1. tetragonal CuNi₂AlTe₄ (I4̄, tetragonal): BEEF-vdW average volume per atom 26.3 Å3/atom
2. tetragonal La₄ZnCdAs₈ (I4̄2m, tetragonal): r2SCAN average volume per atom 24.7 Å3/atom
3. monoclinic Na₂CN₂ (disodium cyanamide) (C2/m, monoclinic): r2SCAN average volume per atom 12.8 Å3/atom
4. cubic NaBa₄Ta₃O₁₂ (Im3̄m, cubic): r²SCAN+rVV10 average volume per atom 14.1 Å3/atom
5. monoclinic AgInSn₃ (C2/m, monoclinic): PET-MAD-S 1.6 (machine-learned potential) average volume per atom 26.1 Å3/atom
6. monoclinic ScAu₅ (C2/m, monoclinic): PET-MAD-S 1.6 (machine-learned potential) average volume per atom 18.0 Å3/atom
7. Nb4ZnSi (P4/mcc): PBEsol average volume per atom 16.1 Å3/atom
8. tetragonal TaNbNi₂Si₄ (P4mm, tetragonal): PBEsol average volume per atom 13.5 Å3/atom
9. monoclinic Zn₄STeSe₂ (Pm, monoclinic): SevenNet-l3i5 (machine-learned potential) average volume per atom 24.2 Å3/atom
10. Au2Cu4MgZn (C222): r2SCAN average volume per atom 13.9 Å3/atom
11. monoclinic MgLi₂SiSTe₃ (Cm, monoclinic): PBEsol average volume per atom 26.9 Å3/atom
12. monoclinic PdAu₃Al (C2/m, monoclinic): SevenNet-0 (machine-learned potential) average volume per atom 17.0 Å3/atom
13. tetragonal Ti₅Co₄Cu (P4/mmm, tetragonal): SevenNet-l3i5 (machine-learned potential) average volume per atom 13.3 Å3/atom
14. tetragonal Sr₃Lu₂O₅Te (P4/mmm, tetragonal): PBEsol average volume per atom 18.5 Å3/atom
15. cubic Nb₃Co (Pm3̄n, cubic): PBEsol average volume per atom 15.8 Å3/atom
16. wurtz-stannite MgCu₂SiS₄: MACE-MPA-0 (machine-learned potential) average volume per atom 19.1 Å3/atom [experimental value: volume = 18.83 Å³/atom (293 K, diffraction)]
17. MnCr3Co4Ge4 (C2/m): PBEsol average volume per atom 11.8 Å3/atom
18. orthorhombic Ta₃VPt₄ (Fmm2, orthorhombic): HSEsol average volume per atom 15.4 Å3/atom
19. monoclinic Sc₂Ag₂Ti₂Se₇S (Cm, monoclinic): r2SCAN average volume per atom 23.4 Å3/atom
20. trigonal Ra₂SrCd₆As₆ (P3̄1m, trigonal): PET-MAD-S 1.6 (machine-learned potential) average volume per atom 28.1 Å3/atom
21. monoclinic Cd₃Zn₂Se₅ (Cm, monoclinic): GAM average volume per atom 28.7 Å3/atom
22. orthorhombic SrPdZn (Pnma, orthorhombic): HSE06 average volume per atom 22.8 Å3/atom
23. tetragonal RhAu₄ (I4/m, tetragonal): r2SCAN average volume per atom 16.7 Å3/atom
24. alpha-magnesium sesquicarbide: AM05 average volume per atom 12.5 Å3/atom
25. half-Heusler ScRhTe: HSE06 average volume per atom 20.4 Å3/atom
26. monoclinic Cd₆S₅Se (Cm, monoclinic): Stillinger-Weber (force field) average volume per atom 25.3 Å3/atom
27. Pt8PdAl2 (C2/m): PET-MAD-S 1.6 (machine-learned potential) average volume per atom 15.0 Å3/atom
28. CaSiO3 (Cmcm): HSE06 average volume per atom 9.3 Å3/atom [experimental value: CaSiO3 (P-1): volume = 12.56 Å³/atom (diffraction)]
29. hexagonal Mg₃ZnAl₃ (P6₃/m, hexagonal): PET-MAD-S 1.6 (machine-learned potential) average volume per atom 18.0 Å3/atom
30. ZrNbSn2Te4Se4 (Pm): rev-vdW-DF2 average volume per atom 28.5 Å3/atom
31. Ba2Ni3PdP8 (P-4m2): PET-OMat-S (machine-learned potential) average volume per atom 18.4 Å3/atom
32. triclinic Ti₂Pt₂Se₃STe₄ (P1, triclinic): r²SCAN+rVV10 average volume per atom 24.0 Å3/atom